Crystal & Space group & Case & Functional & n(589 nm) with excitonic effects & measured \\
\hline
thortveitite-type In2Si2O7 & - & -2% uniaxial deformation along [001] & HSE06+BSE & 1.885 & - \\
BaSnF4 & P4/mmm & - & HSE06+BSE & 1.959 & - \\
Mg2CdO3 & P-3m1, #164 & - & HSE06+BSE & 2.066 & - \\
Si2N2O & Cmc2_1, #36 & - & HSE06+BSE & 1.921 & refractive index = 1.74 (at 589 nm, least principal value) \\